First-principles data

LiAt (P6_3/mmc)
functional: r2SCAN+rVV10
bulk elastic modulus: 21 GPa

NbFeC2 (R-3m)
functional: r2SCAN meta-GGA
bulk elastic modulus: 292 GPa

Ag2Cu2FeGa3Se8 (P-4m2)
functional: r2SCAN meta-GGA
bulk elastic modulus: 63 GPa

Ag2CdGeTe4 (I-4)
functional: r2SCAN+rVV10
bulk elastic modulus: 46 GPa

LiCa6Ni5N6 (Pmmm)
functional: r2SCAN meta-GGA
bulk elastic modulus: 100 GPa

hexagonal ReB2
functional: r2SCAN meta-GGA
bulk elastic modulus: 354 GPa
measured: bulk modulus = 360 GPa (hexagonal ReB2, synchrotron powder XRD in diamond anvil cell)

LiSi2O3N (Pc)
functional: r2SCAN meta-GGA
bulk elastic modulus: 65 GPa

Mg5V3O8 (R-3m)
functional: r2SCAN+U
bulk elastic modulus: 173 GPa